Within DFT-PBEsol, tetragonal HfNi$_{2}$Si$_{2}$(100) surface in I4/mmm, no. 139 (film 5.6 angstroms in thickness) is found to have a D(E) averaged from about 0.2 eV below to about 0.2 eV above E$_{F}$ of 0.748 states/eV per atom.

Within DFT-PBE, a slab cut parallel to the (001) plane of MgCuAl$_{2}$ (ca. 7 Å thick, outermost aluminum exchanged for zinc) (remark: doubtful) is found to have a D(E) averaged from about 0.2 eV below to about 0.2 eV above E$_{F}$ of 0.347 states/eV per atom.

tetragonal SnCuO$_{2}$ in P4mm, no. 99 was studied in r2SCAN+SOC (remark: doubtful), where its D(E) averaged from about 0.2 eV below to about 0.2 eV above E$_{F}$ equals 0.296 states/eV per atom.

A (110) film of NaBi (about 14 Å thick ({100} on the underlying cubic axes), with Li for the outermost Na) was studied in DFT (LDA) (remark: doubtful), where its D(E) averaged from about 0.2 eV below to about 0.2 eV above E$_{F}$ equals 0.444 states/eV per atom.

Within revPBE, hexagonal WP(11$\bar{2}$0) surface in P$\bar{6}$m2, no. 187 (film 11.2 angstroms in thickness) is found to have a D(E) averaged from about 0.2 eV below to about 0.2 eV above E$_{F}$ of 0.537 states/eV per atom.

The (001) surface of rutile VO2 in P42/mnm (5.7 Å film) was studied in DFT (LDA), where its D(E) averaged from about 0.2 eV below to about 0.2 eV above E$_{F}$ equals 0.523 states/eV per atom, its DOS spin polarization near E$_{F}$ equals 94.82 % and its maximum atom-resolved spin moment equals 1.233 Bohr magnetons.

The (110) surface of RuCoSi2 in P4/mmm (8.1 Å film) was studied in RPBE, where its D(E) averaged from about 0.2 eV below to about 0.2 eV above E$_{F}$ equals 0.392 states/eV per atom.

Within RPBE, trigonal PtCuAl$_{3}$(11$\bar{2}$0) surface in P3m1, no. 156 (film 8.5 angstroms in thickness) is found to have a D(E) averaged from about 0.2 eV below to about 0.2 eV above E$_{F}$ of 0.293 states/eV per atom.

Within DFT-r2SCAN, tr6-CaSi$_{2}$(11$\bar{2}$0) surface (film 3.8 angstroms in thickness) is found to have a D(E) averaged from about 0.2 eV below to about 0.2 eV above E$_{F}$ of 0.441 states/eV per atom.

NaCl-type GdN was studied in DFT-PBE, where its D(E) averaged from about 0.2 eV below to about 0.2 eV above E$_{F}$ equals 0.053 states/eV per atom, its DOS spin polarization near E$_{F}$ equals 81.92 % and its maximum atom-resolved spin moment equals 6.940 Bohr magnetons. As measured, GdN (Fm-3m) has an ordered moment of 7 μB (film, 79.4 nm, for Gd, SQUID saturation magnetisation).

Within vdW-DF-cx, ThCr2Si2-type LaIr$_{2}$Si$_{2}$(100) surface (film 8.3 angstroms in thickness) is found to have a D(E) averaged from about 0.2 eV below to about 0.2 eV above E$_{F}$ of 0.433 states/eV per atom.

orthorhombic TiPdSi$_{2}$(100) surface in Pmn2$_{1}$, no. 31 (film 3.9 angstroms in thickness) was studied in DFT-PBEsol, where its D(E) averaged from about 0.2 eV below to about 0.2 eV above E$_{F}$ equals 0.684 states/eV per atom.